B2 PdCu (Pm-3m): calculated and measured properties

### Formation energy
| source | value | notes |
|---|---|---|
| SevenNet-0 (machine-learned potential) | -0.132 eV/atom | calculated |
| PBE | -0.117 eV/atom | calculated |
| PET-MAD-S 1.6 (machine-learned potential) | -0.129 eV/atom | calculated |
| PET-OMat-S (machine-learned potential) | -0.13 eV/atom | calculated |
| rMS-RPBEl | -0.112 eV/atom | calculated |
| SevenNet-l3i5 (machine-learned potential) | -0.131 eV/atom | calculated |
| LDA | -0.106 eV/atom | calculated |
| HSE06 | -0.215 eV/atom | calculated |
| PBEsol | -0.108 eV/atom | calculated |
| r2SCAN | -0.124 eV/atom | calculated |
| SG4 | -0.109 eV/atom | calculated |
| WC | -0.086 eV/atom | calculated |
| OFR2 | -0.112 eV/atom | calculated |
| SCAN+rVV10 | -0.125 eV/atom | calculated |
| expt. | -25.3 kJ/mol, or -0.131 eV/atom | formation enthalpy |

### Volume
| source | value | notes |
|---|---|---|
| PBE | 13.7 Å³/atom | calculated |
| vdW-DF3-opt2 | 13.27 Å³/atom | calculated |
| PBEsol | 12.99 Å³/atom | calculated |
| HSE06 | 13.52 Å³/atom | calculated |
| LDA | 12.63 Å³/atom | calculated |
| r2SCAN+rVV10 | 13.05 Å³/atom | calculated |
| SevenNet-l3i5 (machine-learned potential) | 13.69 Å³/atom | calculated |
| r2SCAN-L | 13.57 Å³/atom | calculated |
| rVV10 | 13.95 Å³/atom | calculated |
| mBEEF | 13.11 Å³/atom | calculated |
| PET-OMat-S (machine-learned potential) | 13.62 Å³/atom | calculated |
| SCAN | 13.04 Å³/atom | calculated |
| optB88-vdW | 13.71 Å³/atom | calculated |
| r2SCAN | 13.23 Å³/atom | calculated |
| expt. | 13.34 Å³/atom | diffraction |

### Lattice constant a
| source | value | notes |
|---|---|---|
| r2SCAN | 2.983 Å | calculated |
| PBE | 3.015 Å | calculated |
| PBEsol | 2.962 Å | calculated |
| expt. | 2.99 Å | CsCl type |
| expt. | 2.995 Å | CsCl type (B2) |
| expt. | 2.988 Å | - |
| expt. | 3.004 Å | CsCl type |